DFT results

orthorhombic ZnCdTeSe (No. 25)
functional: DFT (PBE)
maximum phonon frequency at Γ (simulation cell): 179.1 cm^-1
mixing enthalpy with respect to P-4m2 Cd2TeSe and P-4m2 Zn2TeSe: 11.67 meV atom⁻¹

triclinic MgMn4O6 (No. 2), F_i^{0} center, calculated in a cell of 33 atoms
functional: r2SCAN meta-GGA
total magnetization of the cell: 5 Bohr magnetons
max. atomic spin moment ms: 3.883 Bohr magnetons

rhombohedral MgZnO2 (No. 166), Va_O^{0} center, 28-atom cell, chemical potentials of the pure elements
functional: DFT (PBE)
formation energy E_f: 4.90 eV

3R-CuRhO2, Ni_Cu center, 1 of 7 replaced
functional: DFT (PBE)
calculated maximum gap around the Fermi energy: 0.376 eV
calculated occupied-unoccupied gap: 0.000 eV
experimental value: undoped CuRhO2 (3-layer polytype, R-3m): band gap 1.9 eV (powder, absorption edge in diffuse reflectance)

rhombohedral GaAlO3 (No. 148), (10-11) slab, 4.1 Å thick film
functional: DFT (PBE)
⟨dNN⟩: 1.851 Å
height difference between the highest and lowest nuclei in the film: 2.651 Å
shortest interatomic distance: 1.837 Å

Cr4O4Br3Cl, isolated sheet
functional: HSEsol
remark: doubtful: it includes the strain energy of another functional's geometry
mixing enthalpy ΔH_mix with respect to CrOBr and CrOCl in the same 2D structure: -0.329 meV atom⁻¹

3C-GaP
functional: PBE0@PBE
calculated minimum vertical band gap: 3.139 eV
experimental value: smallest direct gap 2.88 eV (0 K, optical absorption)

corundum-type In2O3, (0001) slab, 9.8 Å thick film
functional: SevenNet-0+D3(BJ) (machine-learned potential)
surface formation energy: 1.27 J/m2